Simulation summary

formula, space group, method, result, observed
Rb4P2S6·6H2O, P21/c, r²SCAN, energy spacing of the two uppermost valence bands 0.00 eV, -
Ca2Ir4GaSi3, P-4m2, r²SCAN, E_form -0.93 eV per atom, -
LiTl, Cmce, r²SCAN, average Bader volume of Li 4.2 Å3; average Bader volume of Tl 40.3 Å3, -
BaO4SrTc, I4mm, r²SCAN, NN Tc–O separation 1.99 Å; NN Ba–O separation 2.56 Å; NN Sr–O separation 2.58 Å, -
MgCr2V2S8, Imm2, r²SCAN, valence-band effective DOS at 300 K 1.1e+20 per cm³; spacing between the uppermost valence band and the next one of like spin 0.39 eV; E_VBM − E_VBM(opposite spin) 0.44 eV, -
Pt2YZn3, P6/mmm, r²SCAN, C11 199 GPa; C12 91.9 GPa; C13 103 GPa; C33 253 GPa; C44 51.1 GPa, -
Al2BaMgSi, Imm2, r²SCAN, Ba 5d projected DOS at the Fermi level (states/eV per Ba atom) 0.27; Al 3p projected DOS at the Fermi level (states/eV per Al atom) 0.23; Si 3p projected DOS at the Fermi level (states/eV per Si atom) 0.17, -
C20H22F4O6S2, C2, r²SCAN+rVV10 shifted to the HSE06 gap, n(0) 1.66; electronic contribution to the dielectric constant 2.77; index of refraction at 589 nm 1.69; optical anisotropy Δn in the long-wavelength limit 0.171; birefringence value (Δn) at λ = 589 nm 0.197; Vd 31, -
HoLiO12P4, C2/c, r²SCAN, effective electron mass at 12° to the a* axis 0.51 m₀; electron effective mass along [010] 0.53 m₀; electron m* at 12° relative to the c axis 0.57 m₀, -
SrCa2ZnF8, P2/m, HSE, computed Eg^dir 7.86 eV; computed Eg (with SOC) 7.75 eV, -
C6H5AlO6P2, P21/c, r²SCAN+rVV10, mean atomic volume 10.2 Å^3/atom, "volume = 10.54 Å³/atom (295 K, diffraction)"
Al3Hf3Ir2Pd, P-62m, r²SCAN, unscreened intraband plasma energy 3.49 eV; smallest principal Drude plasma energy ħω_p 1.72 eV; lowest plasmon energy 17.74 eV; solar absorptance of an opaque sample 45 %; T_lum (film thickness 10 nm) 21 %; hyperbolic bandwidth 0.24 eV, -
AuRbTe, Pmma, r²SCAN+rVV10, ⟨q_Bader⟩(Rb) 0.80 e; ⟨q_Bader⟩(Au) -0.34 e; ⟨q_Bader⟩(Te) -0.46 e, -
HfO5S, C2/c, r²SCAN, electron DOS effective mass 6.6 m₀; Nc at 300 K 4.2e+20 per cm³; energy separation to the next conduction band 0.00 eV; hole effective mass 4.4 m₀; hole density-of-states effective mass 11 m₀; valence-band effective DOS at 300 K 9.2e+20 per cm³, -
Sr2Au4InSn3, P-4m2, r²SCAN, ε1 at 633 nm -7.1; imaginary relative permittivity (2nk) at 633 nm 17, -
BaCoLa2S5, I4/mcm, r²SCAN, atomisation energy per atom 5.35 eV per atom; calculated density 4.86 g/cc, -